Simulation summary

| Crystal | Symmetry | Method | Remark | Result | lab value |
|---|---|---|---|---|---|
| CsV2Br6 | C2/m | HSE | - | calculated least direct gap 1.14 eV | - |
| Y5As4S | I4/m | r²SCAN | - | quadrupole coupling size (S) 0.182 MHz; highest NQR line (S) 0.091 MHz | - |
| C14H10N2O9Zn | C2/c | r2SCAN+rVV10 | - | energy above hull 180 meV/atom; cohesive energy 5.25 eV/atom; density 1.95 g/cm³ | - |
| Rb3ScBi2 | Ibam | r2SCAN+rVV10 | - | mean Bader basin volume (Rb) 34.8 Å³; mean Bader basin volume (Sc) 15.0 Å³; mean Bader basin volume (Bi) 70.3 Å³ | - |
| NiPdGaF6 | C2/c | r2SCAN+U shifted to the HSE06 gap | - | refractive index at long wavelengths 1.55; electronic permittivity 2.39; refractive index at 589 nm 1.57; birefringence at long wavelengths 0.026; birefringence at 589 nm 0.028; Abbe number 31 | - |
| C10H11NO2S | P-1 | HSE | - | calculated band gap 3.40 eV | - |
| GdTbAg2Te4 | Cmm2 | r2SCAN+rVV10 | 4f levels left out | energy above hull 0.0 meV/atom; density 7.32 g/cm³; net moment without the 4f moments of Tb 0.00 μB per formula unit | - |
| Hf2MnAl | P4/mmm | r²SCAN | - | electrons per atom (filled shells, Hf 5d) 3.2; band centre from the Fermi level (filled shells, Hf 5d) -2.53 eV; electrons per atom (filled shells, Mn 3d) 5.9; band centre from the Fermi level (filled shells, Mn 3d) -1.71 eV; electrons per atom (filled shells, Al 3p) 2.4; band centre from the Fermi level (filled shells, Al 3p) -3.18 eV | - |
| CuPtCl4 | C2/c | r2SCAN+U+rVV10 | - | field gradient Vzz (Cu) 16.5 ×10²¹ V/m²; field gradient's asymmetry (Cu) 0.01; quadrupole coupling size (Cu) 87.5 MHz; highest NQR line (Cu) 43.8 MHz | - |
| AuSb | P6_3/mmc | r²SCAN | - | volume 23.7 Å³/atom | - |
| La2Rh2Ga3 | C2/m | r²SCAN | - | reflectance (450 nm) 50 %; reflectance (550 nm) 52 %; reflectance (633 nm) 55 %; reflectance (650 nm) 55 % | - |
| Sc6InSn | P4/mmm | r²SCAN | - | net spin moment (with spin-orbit coupling) 4.53 μB per formula unit | - |
| Ti4Mn3Ga | P4/mmm | r²SCAN | - | interband ε2 (3 eV) 24; interband ε2 (5 eV) 9.2 | - |
| Sc3Ni2In4 | P-6 | r²SCAN | metallic, and in good metals electrons carry most of the heat | bulk over shear modulus 1.63; longitudinal sound speed 4.94 km/s; transverse sound speed 2.87 km/s; mean sound speed 3.18 km/s; Debye temperature 354 K; minimum lattice thermal conductivity 0.83 W/(m K) | - |
| dhcp Al | - | r²SCAN | - | plasma frequency 11.43 eV; rms Fermi velocity 15.2 ×10⁵ m/s; resistivity times mean free path 5.96 ×10⁻¹⁶ Ω m²; lowest plasma frequency 10.97 eV; highest plasma frequency 12.30 eV; resistivity times mean free path along best axis 5.65 ×10⁻¹⁶ Ω m² | Al (Fm-3m): plasma energy = 14.8 eV, product of resistivity and mean free path = 7.6 10⁻¹⁶ Ω m² (single crystal, by Fuchs' model, residual resistivity against thickness) |
| Mg5In6Bi | Immm | r²SCAN | - | mean Bader basin volume (Mg) 8.7 Å³; mean Bader basin volume (In) 34.7 Å³; mean Bader basin volume (Bi) 36.2 Å³ | - |
| Sc4Sb2O | I4/mmm | r²SCAN | - | mean Bader basin volume (Sc) 12.4 Å³; mean Bader basin volume (Sb) 38.9 Å³; mean Bader basin volume (O) 12.6 Å³ | - |
| Ti2Ru3Sn | P4/mmm | r²SCAN | - | elastic constant (C11) 391 GPa; elastic constant (C12) 139 GPa; elastic constant (C13) 133 GPa; elastic constant (C33) 414 GPa; elastic constant (C44) 100 GPa; elastic constant (C66) 106 GPa | - |
| Mg2GeBr6 | P-31m | r2SCAN + SOC | - | valence spin splitting 0.00 meV; valence spin splitting coefficient α 0.00 eV Å; conduction spin splitting 0.00 meV; conduction spin splitting coefficient α 0.00 eV Å | - |
| BaUON2 | P4/mmm | HSE | - | calculated band gap 1.44 eV | - |
| K3PaGe2Se6 | C2/m | HSE | - | calculated least direct gap 2.25 eV; calculated band gap with spin-orbit coupling 1.99 eV; calculated least direct gap with spin-orbit coupling 2.12 eV | - |
| Hf4BiSbP2 | P-6m2 | r²SCAN | - | bulk modulus 125 GPa | - |
| CaPtAs2 | P2/m | r²SCAN | - | plasma frequency 2.61 eV; rms Fermi velocity 7.55 ×10⁵ m/s; resistivity times mean free path 56.3 ×10⁻¹⁶ Ω m²; lowest plasma frequency 1.90 eV; highest plasma frequency 3.10 eV; resistivity times mean free path along best axis 41.2 ×10⁻¹⁶ Ω m² | - |
| Y4CPS2 | P2/m | r²SCAN | - | wavelength (dip in reflectance) 410 nm; reflectance (dip in reflectance) 23 % | - |
| SiF4 | I-43m | r2SCAN+rVV10 | - | gap slope with pressure 12.5 meV/GPa; calculated gap slope with log volume -0.15 eV; calculated least direct gap slope with log volume -2.11 eV; hydrostatic bulk modulus 12.2 GPa | - |
| Pd5CdAl4 | P4/mmm | r²SCAN | - | mean Bader charge (Pd) -1.55 e; mean Bader charge (Cd) 0.35 e; mean Bader charge (Al) 1.85 e | - |
| Mg5Sn2Si2 | Cmce | r²SCAN | - | interband ε2 (3 eV) 21; interband ε2 (5 eV) 4.3 | - |
| Rb2YPuO6 | Fm-3m | HSE | - | calculated band gap 3.09 eV | - |
| Fe2Pt2O7 | Fd-3m | r2SCAN+U | - | field gradient Vzz (Fe) -3.91 ×10²¹ V/m²; field gradient's asymmetry (Fe) 0.05 | - |
| Cs2Rb3TlF6 | C2/m | r²SCAN | - | formation energy -2.68 eV/atom | - |
| Ag4Al | P2_13 | r²SCAN | - | electrons per atom (filled shells, Ag 4d) 9.8; band centre from the Fermi level (filled shells, Ag 4d) -5.02 eV; electrons per atom (filled shells, Al 3p) 2.8; band centre from the Fermi level (filled shells, Al 3p) -3.21 eV | - |
| Rh4Si3As | Pm | r²SCAN | - | electrons per atom (filled shells, As 4p) 3.3; band centre from the Fermi level (filled shells, As 4p) -4.75 eV | - |